{"compound": "Fe2Sb3O7", "space_group": "No. 36", "method": "PBE+U", "volume [Å³ per atom]": 14.2}
{"compound": "cubic perovskite RbPbBr3", "method": "HSE06@PBE", "theoretical smallest direct gap [eV]": 2.123}
{"compound": "Ru", "space_group": "No. 225", "expt.": "Ru (P63/mmc): longitudinal speed of sound = 6.75 km/s (single crystal); Ru (hcp, P63/mmc): Poisson's ratio = 0.25, transverse speed of sound = 3740 m/s; Ru (hexagonal, P63/mmc): Debye temperature = 600 K (approximate)", "method": "r2SCAN+rVV10", "elastic constant C44 [GPa]": 261.8, "Poisson's ratio (Hill average)": 0.259, "longitudinal speed of sound in a polycrystal [km/s]": 6.971, "transverse speed of sound in a polycrystal [km/s]": 3.977, "elastic Debye temperature [K]": 552.2}
{"compound": "α-CsPbI3", "space_group": "Pm-3m", "method": "GW (G₀W₀@PBEsol)", "theoretical band gap [eV]": 2.22}
{"compound": "Al2AsN", "space_group": "No. 123", "system": "-3% uniaxial strain along [100]", "method": "PBE+D3(BJ)", "density of states within about 0.2 eV of the Fermi level [states/eV per atom]": 0.151, "mean Fermi velocity [10⁵ m/s]": 4.750, "energy relative to the unstrained cell [meV/atom]": 7.138, "uniaxial stress, positive in tension [GPa]": -6.357}
{"compound": "MgCo6Ge6", "space_group": "No. 191", "system": "+1.5% biaxial strain in the (0001) plane", "method": "GGA-PBEsol", "strain normal to the (0001) plane [%]": -0.645}
{"compound": "ordered Mg0.4Cd0.6S0.8Te0.2", "space_group": "No. 119", "method": "r²SCAN", "volume [Å³ per atom]": 26.0}
{"compound": "Pt2CuAl", "space_group": "No. 123", "system": "-1.5% uniaxial strain along [110]", "method": "TPSS", "density of states within about 0.2 eV of the Fermi level [states/eV per atom]": 0.192, "mean Fermi velocity [10⁵ m/s]": 5.934}
{"compound": "Mn6SSe4Te", "space_group": "No. 156", "method": "PET-OMat-S (machine-learned potential)", "volume [Å³ per atom]": 26.3}
{"compound": "PdNiGe2", "space_group": "Pmn21", "method": "PET-MAD-S 1.6 (machine-learned potential)", "volume [Å³ per atom]": 14.8}
{"compound": "AlB2-type NbB2", "space_group": "No. 191", "system": "at 5 GPa", "method": "SevenNet-0 (machine-learned potential)", "volume [Å³ per atom]": 9.2}
{"compound": "ordered HfSn0.5Ge0.5O4", "space_group": "No. 3", "method": "r²SCAN", "electron effective mass [electron masses]": 0.51}
{"compound": "CsCl-type RuSi", "space_group": "No. 221", "method": "PW91", "volume [Å³ per atom]": 12.8}
{"compound": "β-SrSi2", "space_group": "I41/amd", "system": "-1.5% biaxial strain in the (110) plane", "expt.": "unstrained SrSi2 (I41/amd): volume = 22.63 Å³/atom (diffraction)", "method": "GGA-PBE", "volume [Å³ per atom]": 22.5}
{"compound": "Pb2NbTiO6", "space_group": "P4/mmm", "system": "+2.4% biaxial strain in the (110) plane", "method": "GGA-PBEsol", "volume [Å³ per atom]": 13.0}
{"compound": "YIn2AlN4", "space_group": "No. 10", "method": "LDA", "volume [Å³ per atom]": 11.8}
{"compound": "TiMo3Se4Te4", "system": "two-dimensional (2D) nanosheet", "method": "GGA-PBE", "remark": "doubtful", "work function [eV]": 5.29}
{"compound": "SrZn2P2", "space_group": "No. 164", "method": "GGA-PBE", "hole mass (harmonic mean over directions) [m_e]": 0.219}
{"compound": "LiCuIn2Te4", "space_group": "No. 82", "system": "+3% biaxial strain in the (001) plane, other dimensions held", "method": "GGA-PBEsol", "mean distance to the nearest neighbour [Å]": 2.688, "shortest distance from Te to its first shell of neighbours [Å]": 2.603, "longest distance from Te to its first shell of neighbours [Å]": 2.857}
{"compound": "ordered InGa0.5Al0.5S3", "space_group": "No. 187", "method": "MACE-MPA-0 (machine-learned potential)", "remark": "without LO-TO splitting", "highest zone-center phonon [cm⁻¹]": 404}
{"compound": "ordered Rb0.5Li0.5F", "space_group": "No. 15", "system": "+2% uniaxial strain along [100]", "expt.": "unstrained Rb0.5Li0.5F (C2/c): volume = 15.92 Å³/atom (diffraction)", "method": "PET-MAD-S 1.6 (machine-learned potential)", "volume [Å³ per atom]": 15.7}
{"compound": "Ag2P", "space_group": "No. 191", "method": "PBE+D3(BJ)", "formation energy [eV per atom]": 0.41}
{"compound": "YCoWO6", "space_group": "No. 163", "method": "r²SCAN", "largest spin moment on one atom [μB]": 0.000}
{"compound": "Sr3Ru2O5Br2", "space_group": "No. 139", "system": "+1.5% biaxial strain in the (001) plane", "method": "GGA-PBEsol", "lattice constant a [Å]": 4.022, "lattice constant c [Å]": 24.73, "density [g/cm³]": 5.849, "mean distance to the nearest neighbour [Å]": 2.316, "shortest distance from Sr to its first shell of neighbours [Å]": 2.515, "longest distance from Sr to its first shell of neighbours [Å]": 2.931}
{"compound": "ordered W0.5Mo0.5Se2", "space_group": "No. 59", "system": "+0.5% uniaxial strain along [010]", "method": "MACE-MPA-0+D3(BJ) (machine-learned potential)", "lowest optical phonon at the zone centre (negative if imaginary) [cm⁻¹]": 21.15}
{"compound": "AlN", "space_group": "No. 194", "expt.": "AlN (F-43m): smallest direct gap = 5.93 eV (film, spectroscopic ellipsometry)", "method": "PBE0@PBE", "theoretical smallest direct gap [eV]": 4.525}
{"compound": "rock salt TiN", "space_group": "No. 225", "system": "+1.5% uniaxial strain along [111], other dimensions held", "method": "revPBE", "density of states within about 0.2 eV of the Fermi level [states/eV per atom]": 0.417, "mean Fermi velocity [10⁵ m/s]": 7.081}
{"compound": "W3MoSe6Te2", "space_group": "Pm", "method": "SevenNet-l3i5+D3(BJ) (machine-learned potential)", "shear modulus (Hill average) [GPa]": 18.24, "Young's modulus (Hill average) [GPa]": 48.91, "Poisson's ratio (Hill average)": 0.341}
{"compound": "GeSi4", "space_group": "R3m", "system": "+1% biaxial strain in the (10-10) plane", "method": "GGA-PBEsol", "remark": "doubtful: the gap is so narrow that the bands may be inverted", "electron effective mass [electron masses]": 0.26}
{"compound": "Ta2Si3C5", "space_group": "No. 119", "system": "-0.8% biaxial strain in the (001) plane", "method": "PET-OMAD-S (machine-learned potential)", "energy relative to the unstrained cell [meV/atom]": 1.506, "mean in-plane stress, positive in tension [GPa]": -2.578}
{"compound": "Pb2Cd2SnTe5", "space_group": "No. 160", "method": "PET-OMAD-S (machine-learned potential)", "volume [Å³ per atom]": 30.2}
{"compound": "RuIrCo2", "space_group": "No. 123", "system": "on the lattice of TaIrCo2", "method": "GGA-PBEsol", "lowest optical phonon at the zone centre (negative if imaginary) [cm⁻¹]": 132.6}